Simulation summary

Calculations on ZrW5N6 (space group P-31m) (+0.5% uniaxial strain along [1-100]) with DFT (PBE) yield an a of 5.015 angstrom, a c-axis lattice parameter of 5.817 angstrom, a density of 14.39 g cm⁻³, a mean distance to the closest neighbouring atom of 2.195 angstrom, a d_min(W–first shell) of 2.178 angstrom and a longest W bond length in the first coordination shell of 2.227 angstrom.
With DFT (PBE), we obtain for BiVN2F2 (space group Cmmm) an a of 6.718 angstrom, a lattice constant b of 7.504 angstrom, a c-axis lattice parameter of 3.352 angstrom, a density of 6.406 g cm⁻³, a mean distance to the closest neighbouring atom of 2.002 angstrom and a d_min(F–first shell) of 2.111 angstrom.
With DFT (PBE), we obtain for indium gallium zinc oxide (InGaZnO4) (space group R3m) an a of 3.361 angstrom, a c-axis lattice parameter of 26.15 angstrom, a density of 6.114 g cm⁻³, a mean distance to the closest neighbouring atom of 2.012 angstrom, a d_min(Zn–first shell) of 2.001 angstrom and a longest Zn bond length in the first coordination shell of 2.024 angstrom. In the lab, InGaZnO4 (R-3m) shows a density of 6.1 g/cm³ (single crystal, epitaxial film, X-ray reflectivity).
Calculations on Ge2SiN4 (space group P2_1/m) (+1.5% biaxial strain in the (001) plane) with DFT (PBE) yield an a of 8.057 angstrom, a lattice constant b of 3.091 angstrom, a c-axis lattice parameter of 7.934 angstrom, a density of 4.462 g cm⁻³, a mean distance to the closest neighbouring atom of 1.797 angstrom and a d_min(Ge–first shell) of 1.850 angstrom.
Calculations on Mg3O2S (space group P-3m1) with DFT (PBE) yield an a of 3.242 angstrom, a c-axis lattice parameter of 8.010 angstrom, a density of 3.120 g cm⁻³ and a mean distance to the closest neighbouring atom of 2.263 angstrom.
With DFT (PBEsol), we obtain for YHfC4 (space group Pmmm) (-1% biaxial strain in the (001) plane) an a of 2.706 angstrom, a lattice constant b of 3.578 angstrom, a c-axis lattice parameter of 6.138 angstrom, a density of 8.813 g cm⁻³, a mean distance to the closest neighbouring atom of 1.883 angstrom and a d_min(Y–first shell) of 2.706 angstrom.
With PBE+U, we obtain for BaSr2VO5 (space group I4/mcm) an a of 7.111 angstrom and a c-axis lattice parameter of 11.54 angstrom.
Calculations on Hf3Ti3N4O6 (space group Cm) (-1.2% biaxial strain in the (001) plane) with DFT (r2SCAN) yield an a of 9.968 angstrom, a lattice constant b of 3.871 angstrom, a c-axis lattice parameter of 10.33 angstrom, a density of 6.926 g cm⁻³, a mean distance to the closest neighbouring atom of 1.963 angstrom and a d_min(Hf–first shell) of 1.998 angstrom.
Calculations on SiC3 (space group Pmm2) with PBE+D3(BJ) yield an a of 2.738 angstrom, a lattice constant b of 6.446 angstrom, a c-axis lattice parameter of 4.946 angstrom, a density of 2.439 g cm⁻³ and a mean distance to the closest neighbouring atom of 1.521 angstrom.
With DFT (PBEsol), we obtain for MgGa5 (space group P-6m2) an a of 3.076 angstrom, a density of 5.661 g cm⁻³ and a mean distance to the closest neighbouring atom of 2.818 angstrom.
With DFT (r2SCAN), we obtain for RuCrCN (space group P6_3mc) (at 2.5 GPa) an a of 2.792 angstrom, a c-axis lattice parameter of 10.78 angstrom, a density of 8.174 g cm⁻³, a mean distance to the closest neighbouring atom of 1.988 angstrom, a d_min(C–first shell) of 2.051 angstrom and a longest C bond length in the first coordination shell of 2.131 angstrom.
With DFT (PBE), we obtain for vanadium(IV) oxide(B) (space group C2/m) (+1% biaxial strain in the (100) plane) an a of 11.88 angstrom, a lattice constant b of 3.751 angstrom, a c-axis lattice parameter of 6.497 angstrom, a density of 3.984 g cm⁻³, a mean distance to the closest neighbouring atom of 1.816 angstrom and a d_min(O–first shell) of 1.689 angstrom. In the lab, VO2 (C2/m) shows a = 12.03, b = 3.69, c = 6.42 Å (powder, on the paper's own axes). In the lab, unstrained VO2 (VO2(B), C2/m) shows a density of 4.05 g/cm³.